compound	space group	case	functional	calculated direct gap Eg,dir [eV]	measured
Al2PAs	R3m	+1.5% biaxial strain in the (0001) plane	HSE06@PBE	2.656	-
TiSiC2	P63mc	+1% biaxial strain in the (0001) plane	HSE06	1.890	-
alumotantite (aluminum orthotantalate)	-	-	PBE	3.345	-
Zn2GeSe3	No. 156	-	GW (G₀W₀@PBE)	1.805	-
SrCaGaSbO6	I-4	-	HSE06@PBE	3.502	-
CdSnPbCl6	No. 149	-	PBEsol	1.679	-
phenacite-type trigermanium tetranitride	-	(0001) plane strained biaxially by +1%	PBE	1.519	-
ZnTe (zinc telluride)	No. 186	+1% axial strain in the [0001] direction	r²SCANh	2.461	unstrained ZnTe (F-43m): band gap 2.2 eV (approximate)
ordered Cd0.5Zn0.5SiO3	No. 146	(0001) plane strained biaxially by +3%	PBE+D3(BJ)	2.844	-
NiAs-type baria	No. 194	(0001) plane strained biaxially by +0.5%	LDA	2.430	unstrained BaO (NaCl type, Fm-3m): smallest direct gap 3.98 eV (single crystal, 2 K, direct gap at X point)
ordered Ga0.5Al0.5As	No. 156	-	HSE06	1.392	-
zinc-blende aluminum monophosphide	-	-	HSE06	4.192	smallest direct gap 3.6 eV (298 K, at zone centre)
Li2YBiS4	No. 12	-	PBE0@PBE	3.816	-
wurtzite gallium mononitride	No. 186	(11-20) plane strained biaxially by -3%	GW (G₀W₀@PBE)	2.954	unstrained GaN (wurtzite, P63mc): band gap 3.4 eV (at Γ)
Zn2CdGa2GeO8	No. 8	-	PBE	0.694	-
InNbO4 (indium orthoniobate)	No. 65	(010) plane strained biaxially by +3.6%	GW (G₀W₀@PBEsol)	3.085	-
ordered W0.5Mo0.5Se2	No. 187	(0001) plane strained biaxially by +2.25%	B3PW91	2.065	unstrained W0.5Mo0.5Se2 (alloy, P63/mmc): smallest direct gap 1.6 eV (80 K, reflectance)
TlAlZr2O6	Amm2	on the lattice of TlGaZr2O6	PBEsol	2.849	-
ordered GaSe0.75S0.25	No. 156	-	HSE06	1.795	-
cubic Ba2BiTaO6	No. 225	-	HSE06@PBE	3.873	Ba2BiTaO6 (R-3): band gap 3.2 eV (film, 40 nm, optical absorption)
rutile tin(IV) oxide	No. 136	-	PBE+D3	0.172	band gap 3.6 eV (bulk)
BiCuSO	No. 129	-	optB88-vdW	0.617	optical gap 1.1 eV (powder, 298 K, approximate, optical absorption spectroscopy)
Sr2TiSnO6	No. 123	at a pressure of 8 GPa	GW (G₀W₀@PBE)	5.008	-
ordered Ga0.5Al0.5N	No. 31	-1.2% axial strain in the [100] direction	HSE06@PBE	4.010	-